First-principles data

formula & space group & system & theory & remark & result & experiment \\
\hline
Rb$_2$HgS$_2$ & C2/m & - & r²SCAN+rVV10 & - & E$_{form}$ -0.98 eV/atom & - \\
Na$_3$GdI$_6$ & C2 & - & r²SCAN+rVV10 & the magnetic order is undecided & magnetic moment per atom 0.70 Bohr magnetons per atom & - \\
MnSn & P6$_3$/mmc & - & DFT (r2SCAN) & - & crystal density 6.94 g cm⁻³; energy relative to the most stable decomposition products 65 meV per atom; E$_{coh}$ 3.23 eV/atom; DOS at the Fermi level 0.36 per eV per atom & - \\
Cs2AgTaS4 & C2 & start: r²SCAN & G₀W₀@r²SCAN & - & minimum direct G0W0 band gap (r2SCAN starting point) 4.27 eV; difference between the direct and fundamental band gaps (G0W0 from r2SCAN) 0.16 eV & - \\
CuCo$_2$O$_3$ & P3m1 & - & hybrid DFT (HSE06) & - & V/N 10.5 A^3/atom & - \\
LiAuO$_2$ & Immm & - & hybrid DFT (HSE06) & - & calculated energy gap 3.17 eV & - \\
ordered NaI$_{0.5}$Cl$_{1.5}$ & R-3m & - & DFT (r2SCAN) & - & magnetic moment per atom 0.00 Bohr magnetons per atom & - \\
beta-TiCl3 & P63/mcm & - & r²SCAN+U+rVV10 & - & maximum altermagnetic splitting ΔE$_{max}$ 0.02 eV; mean altermagnetic spin-splitting energy ⟨ΔE⟩ 0.005 eV; energy by which the lowest altermagnetic ordering is favored over its best non-AM competitor -0.1 meV per magnetic atom & - \\
Mg$_3$TeSe$_2$ & Imm2 & - & r²SCAN+rVV10 & - & V/N 28.3 A^3/atom & - \\
Cs$_2$RuI$_6$ & I4/mmm & - & r²SCAN+rVV10 & - & magnetic moment per atom 0.00 Bohr magnetons per atom & - \\
CuAl$_2$Cr$_3$Se$_8$ & R3m & - & DFT (r2SCAN) & - & largest atom-resolved magnetic moment 2.91 Bohr magnetons; J$_s$ 0.00 T; magnetic energy difference ΔE = E$_{other}$ − E$_{FM}$ (lowest-energy other order) -6 meV per magnetic atom & - \\
CsNaPdH$_2$ & Cmcm & - & hybrid DFT (HSE06) & - & calculated direct band gap 0.83 eV & - \\
CsCuF$_3$ & C2/c & - & hybrid DFT (HSE06) & - & V/N 19.4 A^3/atom & - \\
Co5Ni & P4/mmm & - & DFT (r2SCAN) & - & modulus of rigidity (G) 77 GPa; Young's modulus E 205 GPa & - \\
Er$_2$Ir$_6$B & Fm-3m & - & DFT-PBE & 4f moments left out & magnetic moment per atom 0.00 Bohr magnetons per atom & - \\
RhTeCl & C2/m & - & hybrid DFT (HSE06) & - & calculated energy gap 1.66 eV & band gap = 0.7 eV (295 K, transmission EELS excitation onset) \\
Tl4Mg2FeCl11 & Amm2 & - & r²SCAN+U+rVV10 & - & energy relative to the most stable decomposition products 54 meV per atom & - \\
KVO$_2$ & Pbca & - & r²SCAN+U & - & crystal density 3.18 g cm⁻³; energy relative to the most stable decomposition products 85 meV per atom & - \\
TiOCl & Pmmn & - & r²SCAN+U & - & calculated direct band gap 1.47 eV & band gap = 1.8 eV \\
LuTi$_2$B$_2$O & Cmmm & - & DFT-PBE & - & E$_{form}$ -1.46 eV/atom & - \\
CsPdSn$_4$ & I4/mcm & - & DFT (r2SCAN) & - & V/N 33.2 A^3/atom & - \\
TlCrS2 & R-3m & - & hybrid DFT (HSE06) & - & magnetic moment per atom 0.75 Bohr magnetons per atom & TlCrS2 (phase not stated): saturation moment per atom = 0.497 μB (powder, 3 K) \\
LaFe4Co8 & I4/mmm & - & DFT (r2SCAN) & - & V/N 12.9 A^3/atom & - \\
Pt2Te3 & R-3m & - & optB86b-vdW & - & crystal density 10.63 g cm⁻³; energy relative to the most stable decomposition products -1 meV per atom; DOS at the Fermi level 0.29 per eV per atom & - \\
Ac$_2$VTcO$_6$ & P2$_1$/c & - & DFT (r2SCAN) & - & magnetic moment per atom 0.00 Bohr magnetons per atom & - \\
wurtzite-stannite Ag$_2$HgSnS$_4$ & - & - & r²SCAN+rVV10 & - & crystal density 5.67 g cm⁻³; energy relative to the most stable decomposition products 17 meV per atom; E$_{coh}$ 3.15 eV/atom & Ag2HgSnS4 (orthorhombic): density = 5.774 g/cm³ (calculated from lattice parameters, X-ray) \\
Ag$_2$Ba$_2$Se$_3$ & R-3m & - & DFT-PBE & - & magnetic moment per atom 0.00 Bohr magnetons per atom & - \\
NaGeCl$_3$ & R3c & - & hybrid DFT (HSE06) & - & calculated direct band gap 4.40 eV & - \\
Bi$_2$MnTe$_4$ & R-3m & - & r²SCAN+rVV10 & - & calculated energy gap 0.92 eV & band gap = 0.17 eV (single crystal, 30 K, infrared interband onset) \\
EuSO4 & Cmcm & - & r²SCAN+rVV10 & the magnetic order is undecided & magnetic moment per atom 1.17 Bohr magnetons per atom & - \\
SrMoF6 & Fm-3m & - & hybrid DFT (HSE06) & - & calculated energy gap 2.27 eV & - \\
HgTe & P6$_3$/mmc & - & r²SCAN+D4 & - & magnetic moment per atom 0.00 Bohr magnetons per atom & - \\